{"formula": "Nb2WMo", "sg": "Pmm2", "case": "lead-on-niobium substitution (site 2 of 4), x_Pb = 25%", "xc": "PBE", "lattice constant a [Å]": 3.310, "b [Å]": 4.600, "lattice parameter c [Å]": 9.234, "mean dopant-site bond length (CN = 14) [Å]": 3.064, "relative change in volume per atom [%]": 4.066}
{"formula": "WMo", "sg": "Cmmm", "xc": "LDA", "density of states N(E) averaged over approximately EF ± 0.2 eV [states/eV per atom]": 0.557, "⟨vF⟩ [10⁵ m/s]": 7.796}
{"formula": "AuGaAl", "sg": "P4mm", "case": "(110) face, t_film = 12.9 Å", "xc": "optB88-vdW", "density of states N(E) averaged over approximately EF ± 0.2 eV [states/eV per atom]": 0.324}
{"formula": "NaAlSi", "sg": "P4/nmm", "case": "tin-on-aluminum substitution, on 1 of 8 sublattice sites", "xc": "PBEsol", "density of states N(E) averaged over approximately EF ± 0.4 eV [states/eV per atom]": 0.177}
{"formula": "dhcp cobalt", "sg": "P63/mmc", "case": "(0001) face, t_film = 6.0 Å", "xc": "PBEsol", "mean distance to the closest neighbouring atom [Å]": 2.416, "height difference between the highest and lowest nuclei in the film [Å]": 3.913, "shortest interatomic distance d_min [Å]": 2.416}
{"formula": "Ti2Mo2CN", "sg": "I-4m2", "xc": "PBE", "incompressibility [GPa]": 191}
{"formula": "SnHf2SiO8", "sg": "Imm2", "case": "neutral hafnium vacancy defect (site 2 of 2), 24-atom simulation cell, with respect to the elemental phases", "xc": "PBEsol", "ΔEf [eV]": 16.6}
{"formula": "LiAgCl2", "sg": "Pmn21", "case": "neutral H interstitial, under +0.5% of biaxial strain in the (001) plane, 32-atom cell", "xc": "HSE06", "calculated largest spacing between adjacent energy levels near the Fermi level [eV]": 1.833, "calculated energy gap between occupied and unoccupied states [eV]": 1.326, "total spin moment ms of the cell [μB]": 1, "maximum local spin moment [μB]": 0.199}
{"formula": "γ-Ge3N4", "sg": "Fd-3m", "case": "In substituting for Ge (4-fold site), 1 in 12", "xc": "PBE", "remark": "doubtful: the moment doesn't fit the electron count, so bands are partly filled on this k-mesh", "total spin moment ms of the cell [μB]": 0.874, "maximum local spin moment [μB]": 0.085}
{"formula": "Sn3ZnO4", "sg": "Cmmm", "xc": "SevenNet-l3i5 (machine-learned potential)", "remark": "doubtful: it relaxed to a cell whose proportions differ from the given one's by over 8%", "maximum phonon frequency at Γ (simulation cell) [cm^-1]": 383.9}
{"formula": "Ga2Al2N3As", "sg": "Cm", "xc": "PBE", "ΔHf [eV/atom]": -0.4}
{"formula": "stishovite (SiO2)", "sg": "P42/mnm", "xc": "BKS (force field)", "average volume per atom [Å³/atom]": 8, "experimental value": "volume 7.77 Å³/atom (diffraction)"}
{"formula": "NbMoN2", "sg": "Pmm2", "xc": "r2SCAN+D3(BJ)-ATM", "density of states N(E) averaged over approximately EF ± 0.4 eV [states/eV per atom]": 0.385}
{"formula": "Hf2TaNbTi4O16", "sg": "Imm2", "xc": "r2SCAN", "remark": "doubtful", "density of states N(E) averaged over approximately EF ± 0.4 eV [states/eV per atom]": 0.251, "spin polarization ratio near the Fermi energy [%]": 71.72}
{"formula": "In2Ga3N5", "sg": "R3m", "case": "neutral nitrogen vacancy defect (site 1 of 5), supercell of 30 atoms", "xc": "PBE", "remark": "doubtful", "total spin moment ms of the cell [μB]": 0.000, "maximum local spin moment [μB]": 0.000}
{"formula": "Na2PdC2", "sg": "P-3m1", "case": "boron-on-carbon substitution, -1.2% biaxial strain in the (0001) plane (indexed on the ordered cell), 8.33% B doping", "xc": "AM05", "total spin moment ms of the cell [μB]": 1, "maximum local spin moment [μB]": 0.238}